DFT results

| Formula | Symmetry | Method | Average volume per atom [Å^3/atom] | lab value |
|---|---|---|---|---|
| Cu1 Ga1 Mg1 Sr1 | R3m | LDA | 22.5 | - |
| Al1 N1 | - | revTPSS | 10.5 | volume 10.43 Å³/atom (diffraction) |